| Formula | Symmetry | System | Method | Result | measured |
|---|---|---|---|---|---|
| ordered Sc₀.₅Al₀.₅N | No. 166 | ε_[112̄0] = -0.8%, uniaxial | HSE06 | calculated smallest direct gap 3.849 eV | - |
| ScIn4N5 | I-4m2 | - | TM | calculated smallest direct gap 0.293 eV | - |
| MgCu2SiSeTe3 | Cm | - | HSE06 | calculated smallest direct gap 1.654 eV | - |
| RbK₂Ag₃Sb₂ | No. 166 | - | DD-RSH-CAM | calculated smallest direct gap 2.008 eV | - |
| MgO2 | Pa-3 | - | HISS | calculated smallest direct gap 8.136 eV | MgO2 (Pa-3): optical gap 4.41 eV (nanostructure, UV-Vis absorption) |
| Li2CdGeSe2Te2 | Fmm2 | +2% biaxial strain in the (010) plane | HSE06 | calculated smallest direct gap 1.381 eV; energy relative to the unstrained cell 4.099 meV/atom; mean in-plane stress, positive in tension 1.160 GPa | - |
| monoclinic Ba₂BiSbO₆ | - | ε_[100] = +2%, uniaxial | M06-SX | calculated smallest direct gap 4.370 eV | - |
| Sr2Ca2Bi2S | I4/mmm | -1.5% uniaxial strain along [001] | HSE06 | calculated smallest direct gap 1.156 eV; energy relative to the unstrained cell 1.999 meV/atom; uniaxial stress, positive in tension -1.279 GPa | - |
| Ba2SrCaO4 | P2/m | +3.6% shear strain between [100] and [010] | DD-r²SCANH | calculated smallest direct gap 4.834 eV | - |
| CsLaTeSe | No. 160 | - | GW (G0W0 from PBEsol) | calculated smallest direct gap 3.122 eV | - |
| GaVO₄ | No. 82 | - | HSE12 | calculated smallest direct gap 5.887 eV | - |
| SnC | No. 136 | +1% uniaxial deformation along [001], cell otherwise fixed | PBEsol | calculated smallest direct gap 0.951 eV | - |
| 15R-SiC | R3m | +1.6% biaxial strain in the (11-20) plane, other dimensions held | HSE06 | calculated smallest direct gap 4.189 eV; energy relative to the unstrained cell 9.748 meV/atom; mean in-plane stress, positive in tension 9.205 GPa | unstrained SiC (cubic, F-43m): smallest direct gap 6.0 eV (300 K) |
| MgCa₂F₆ | No. 162 | ε_[0001] = +1.5%, uniaxial | HLE17 | calculated smallest direct gap 8.984 eV | - |
| BiSF | P63mc | - | HSE06 | calculated smallest direct gap 2.671 eV | - |
| H2Sb2ZrO6 | P-3m1 | - | HSE06+D3 | calculated smallest direct gap 4.965 eV | - |
| ordered GaP₀.₂₅As₀.₂₅Sb₀.₅ | No. 25 | ε_[010] = -1.5%, uniaxial | r2SCAN | calculated smallest direct gap 0.333 eV | - |
| ordered AlAs₀.₅Sb₀.₅ | No. 122 | +1.2% (001) biaxial strain | HSE06 | calculated smallest direct gap 1.723 eV | - |
| ordered Ca₂BO₃Br₀.₅Cl₀.₅ | No. 156 | - | r2SCAN | calculated smallest direct gap 3.988 eV | - |
| GaAl₂N₃ | No. 71 | under 6 GPa | MGGAC | calculated smallest direct gap 4.352 eV | GaAl2N3 (alloy, P63mc): band gap 4.87 eV (film, optical transmittance and reflectance) |
| InAl5AsSb5 | P3m1 | -1.5% biaxial strain in the (11-20) plane | r2SCAN | calculated smallest direct gap 0.813 eV | - |
| Ba₃V₂O₈ | No. 166 | ε_[11̄00] = -0.75%, uniaxial | PBE0 | calculated smallest direct gap 6.330 eV | unstrained Ba3V2O8 (R-3m): band gap 3.8 eV (powder, diffuse reflectance) |
| ordered Na₀.₅Li₀.₅CdI₃ | No. 8 | - | HSE06 | calculated smallest direct gap 3.305 eV | - |
| rutile-type ZrO2 | P42/mnm | +3% biaxial strain in the (001) plane, other dimensions held | HSE06 | calculated smallest direct gap 5.023 eV | unstrained ZrO2 (monoclinic, P21/c): smallest direct gap 5.3 eV (electron energy loss spectroscopy) |